DFT results

| formula | space group | case | measured | theory | remark | result |
|---|---|---|---|---|---|---|
| Y2NO | R-3m | (10-10) surface, 9.8 Å film | - | r²SCAN+D3(BJ) | - | N(E) within ~0.2 eV of E_F 0.256 states/eV per atom |
| RbLaTl2Br6 | R3 | - | - | r²SCAN | - | a 8.317 angstrom; length of lattice vector c 21.05 angstrom |
| Ti2WNi | P4/mmm | - | - | GGA-PBEsol | without LO-TO splitting | highest optical phonon frequency at Γ 311 1/cm |
| lead cadmium tin telluride (Pb₃CdSn₂Te₆) | Pm, no. 6 | neutral tin monovacancy (site 2 of 2), 24-atom host supercell | - | GGA-PBEsol | - | N(E) within ~0.4 eV of E_F 0.297 states/eV per atom |
| ZrGa2-type TiAl₂ | - | - | a = 3.959, b = 12.094, c = 4.032 Å (diffraction, on the paper's own axes) | r²SCAN | - | a 3.914 angstrom; cell length b 12.08 angstrom; length of lattice vector c 3.990 angstrom |
| zinc indium germanide (ZnInGe) | P-1, no. 2 | - | - | GGA-PBEsol | - | N(E) within ~0.4 eV of E_F 0.376 states/eV per atom |
| RuBiSb | P21/c | (010) surface, 13.6 Å film | - | r²SCAN+rVV10 | doubtful: it includes the strain energy of another functional's geometry | E_surf 1.3 J/m² |
| VWRu intermetallic | - | slab model of the (100) surface, thickness ≈ 8 Å | - | rev-vdW-DF2 | - | N(E) within ~0.2 eV of E_F 0.998 states/eV per atom |
| Ir₄CuNi₃ intermetallic | Fmm2, no. 42 | - | - | r²SCAN | - | theoretical density 16.44 g/cc; average nearest-neighbour interatomic distance 2.568 angstrom; a 5.335 angstrom; cell length b 8.605 angstrom; length of lattice vector c 8.876 angstrom; average nearest-neighbor distance around Ni (CN = 12) 2.618 angstrom |
| Ba₂Ag₂Sn intermetallic | C2/c, no. 15 | - | - | PET-MAD-S 1.6 (machine-learned potential) | without LO-TO splitting | highest optical phonon frequency at Γ 115 1/cm |
| PtNi₂Ga intermetallic | I-4m2, no. 119 | (100) surface, 5.6-Å-thick slab | - | HISS | - | vacuum work function 4.9 eV |
| indium gallium antimonide (In₂Ga₅Sb₇) | I-4m2, no. 119 | zinc on the gallium site (site 1 of 3), on 1 of 10 sublattice sites | - | HSE | - | substitution energy 0.6 eV |
| strontium calcium tin telluride (Sr₂CaSnTe₄) | P2/m, no. 10 | aluminum on the tin site, on 1 of 4 sublattice sites | - | GW (G₀W₀@r²SCAN) | - | computed E_gap (HOMO-LUMO) 0.706 eV |
| indium gallium aluminum phosphide (InGaAl₂P₄) | R3m, no. 160 | - | - | HSE | - | computed widest DOS gap near the Fermi level E_F 1.925 eV; computed E_gap (HOMO-LUMO) 1.925 eV |
| cubic Sc2O3 | Ia-3 | Gd substituting for Sc (site 1 of 2), 1 in 16 | - | r²SCAN | - | M_tot per cell 7 μB; maximum local spin moment 6.896 μB |
| LiScSi2O6 | C2/c | (001) surface, 7.5 Å film | - | HISS | - | ionization potential (IP) 7.6 eV |